Formula & Space group & Case & Theory & Remark & Result & observed \\
\hline
Ti4SnN2O & P-6m2, #187 & neutral nitrogen self-interstitial (N_i), 32-atom supercell, elemental reference states & DFT-r2SCAN & - & ΔEf 1.06 eV & - \\
MnP-type PtGe & Pnma & (110) surface, 4.7 Å film & DFT-PBEsol & - & electronic density of states near the Fermi level (within about 0.2 eV) 0.455 states/eV per atom & - \\
NiF5 & C2/c, #15 & - & rev-vdW-DF2 & - & V/N 11.2 A^3/atom & - \\
Ru2Ge3 & P-4c2 & Ag substituting for Ru (site 1 of 3), 1 in 16 & DFT-HSE06 & doubtful: it includes the strain energy of another functional's geometry & energy of substitution 4.31 eV & - \\
BaSrAu4Al2Sn2 & Imma & - & DFT-PBEsol & - & enthalpy of mixing ΔH_mix from the P4/nmm end members BaAu2AlSn and SrAu2AlSn 0.029 meV atom⁻¹ & - \\
Pt5Cu(110) surface & P4/mmm, #123 & 3.9 Å slab & r²SCAN+SOC & doubtful & electronic density of states near the Fermi level (within about 0.2 eV) 1.243 states/eV per atom & - \\
stannite MgCu2SnSe4 & - & - & DFT-HSE06 & - & calculated gap between the highest occupied and lowest unoccupied levels 0.974 eV & - \\
Sr3Al2O6(101) surface & I4/mmm, #139 & 11.0 Å slab & DFT-r2SCAN & - & E_vac − E_VBM 4.59 eV & - \\
Rh6Al2B & Fm-3m & - & MACE-MPA-0 (machine-learned potential) & without LO-TO splitting & highest optical phonon frequency at Γ 639 cm-1 & - \\
SrAs(11-20) surface & P-6m2, #187 & 7.2 Å slab & DFT-r2SCAN & - & γ_surf 0.90 J/m2 & - \\
Hf3ZrSe7Te & P3m1, #156 & - & optB88-vdW & - & electronic density of states near the Fermi level (within about 0.4 eV) 0.185 states/eV per atom & - \\
BaCa3Ge2(110) surface & Pmc21, #26 & 13.0 Å slab & optPBE-vdW & - & conduction band minimum below the vacuum level 2.46 eV & - \\
CoGe(100) surface & Pnma, #62 & 5.4 Å slab & BEEF-vdW & - & electronic density of states near the Fermi level (within about 0.2 eV) 0.947 states/eV per atom; spin polarisation in the vicinity of the Fermi level -41.08 %; max. atomic spin moment ms 1.244 Bohr magnetons & - \\
B1 GaP & - & - & DFT-r2SCAN & - & V/N 16.7 A^3/atom & GaP (F-43m): volume 20.24 Å³/atom (diffraction) \\
HfS2 & R-3m, #166 & - & WC & - & harmonic mean of the directional hole effective masses 0.358 m_e & - \\
ScInSe2 & R-3m, #166 & - & DFT-r2SCAN & - & unit cell dimension a 3.928 Å; cell length c 22.96 Å & - \\
MoPt5(10-10) surface & P-62m, #189 & 8.3 Å slab & DFT-PBEsol & - & work function φ 5.42 eV & - \\
In3AlN3P(010) surface & Cm, #8 & 10.7 Å slab & HLE16 & - & calculated band-gap energy 0.84 eV & - \\
Ba2HfOS3(010) surface & Immm, #71 & 5.0 Å slab & HSEsol & - & calculated band-gap energy 3.58 eV & - \\
In3NAsSb(010) surface & Cm, #8 & 8.2 Å slab & DFT (LDA) & doubtful: it includes the strain energy of another functional's geometry & γ_surf 0.57 J/m2 & - \\
La2ZnIrO6(010) surface & P21/c, #14 & 8.6 Å slab & DFT-HSE06 & - & conduction band minimum below the vacuum level 3.76 eV & - \\
V9Cu & Cmmm & (010) surface, 7.9 Å film & HSE03 & - & electronic density of states near the Fermi level (within about 0.2 eV) 0.906 states/eV per atom & - \\
Pb2Sn2S3Te & Pmm2, #25 & - & revTPSS & - & calculated band-gap energy 0.00 eV & - \\
CdHgGeTe4 & C2, #5 & - & PET-MAD-S 1.6 (machine-learned potential) & - & V/N 35.3 A^3/atom & - \\
Sc5Ru4In(110) surface & P4/mmm, #123 & 4.5 Å slab & DFT-r2SCAN & - & work function φ 3.49 eV & - \\
Sc2HfIn(110) surface & P4/mmm, #123 & 4.6 Å slab & DFT (LDA) & doubtful: it includes the strain energy of another functional's geometry & γ_surf 1.42 J/m2 & - \\
Sc2Co2Zn(100) surface & Immm, #71 & 5.9 Å slab & DFT-HSE06 & - & calculated band-gap energy 0.00 eV & - \\
Na2HOBr(010) surface & P21/m, #11 & 5.6 Å slab & DFT (LDA) & doubtful: it includes the strain energy of another functional's geometry & γ_surf 0.49 J/m2 & - \\
Se2Cl & C2/m & Te substituting for Se (3-fold site), 1 in 24 & HSE06+D3(BJ) & - & calculated maximum gap around the Fermi energy 1.481 eV; calculated gap between the highest occupied and lowest unoccupied levels 1.481 eV & - \\
Co2AlSi & P4/mmm & - & PET-OMat-S (machine-learned potential) & - & wavenumber of the lowest-lying optical phonon at the Brillouin zone centre (negative if imaginary) 153.7 cm-1 & - \\
Ca5AuZn4 & P4/mmm, #123 & - & SG4 & - & electronic density of states near the Fermi level (within about 0.2 eV) 0.687 states/eV per atom & - \\
Mg4Pt2PdAu & R-3m, #166 & - & BEEF-vdW & doubtful: it includes the strain energy of another functional's geometry & ΔHf -0.73 eV/atom & - \\